Calculated properties

* orthorhombic NbIrSi (space group Pnma, #62): MACE-MPA-0 (machine-learned potential) compression modulus 253 GPa
* trigonal Hg2ZnSb2 (space group P3m1, #156), +1% biaxial strain in the (0001) plane, other dimensions held: r2SCAN average nearest-neighbor distance 2.883 Å, shortest Sb–X distance (X in the first shell) 2.783 Å, distance from antimony to the furthest atom in its first coordination sphere 3.176 Å
* HfZrNi2Si4 (space group P4mm), at 6 GPa: PBEsol atomic volume 14.1 Å³ per atom
* theta-Al2O3 (space group C2/m, #12), +2.4% uniaxial strain along [100]: HSE06 atomic volume 9.5 Å³ per atom [measured: unstrained Al2O3 (C2/m): volume = 9.37 Å³/atom (diffraction)]
* orthorhombic Mo2W2PdPt7 (space group Pmm2, #25), -1.5% biaxial strain in the (001) plane: PET-OMat-S (machine-learned potential) atomic volume 15.1 Å³ per atom
* Cs3RhF6 (space group R-3): optB88-vdW computed E_g^dir 2.278 eV
* trigonal Zr2HfS2Se4 (space group P3m1, #156), +1.5% biaxial strain in the (0001) plane: HSE06 computed E_g^dir 1.815 eV, median optical transition energy E_med 4.691 eV
* La4PdO7 (space group C2/m): PBEsol atomic volume 15.1 Å³ per atom [measured: volume = 15.51 Å³/atom (diffraction)]
* cubic TaMo15 (space group Pm-3m, #221): r2SCAN near-Fermi-level density of states (DOS, window half-width ≈ 0.4 eV) 0.565 states/eV per atom, arithmetic mean of the Voigt and Reuss shear moduli 126.7 GPa, Young's modulus E in the Hill approximation 328.7 GPa, elastic constant C11 482.7 GPa, elastic constant C12 164.3 GPa, Poisson's ratio (Voigt–Reuss–Hill average) 0.297
* anticotunnite Li2O, -1.5% uniaxial strain along [001]: HSE06 computed E_g^dir 7.683 eV, harmonic mean of the directional hole effective masses 1.441 m_e, ΔE vs. the undeformed cell 1.013 meV/atom, uniaxial stress σ (positive in tension) -2.135 GPa
* monoclinic Mn2Mo (space group C2/m, #12): r2SCAN (remark: doubtful) average distance from the Mn site to its 14 nearest neighbors 2.819 Å
* orthorhombic NbPdSi (space group Pnma, #62): optB88-vdW computed band gap 0.00 eV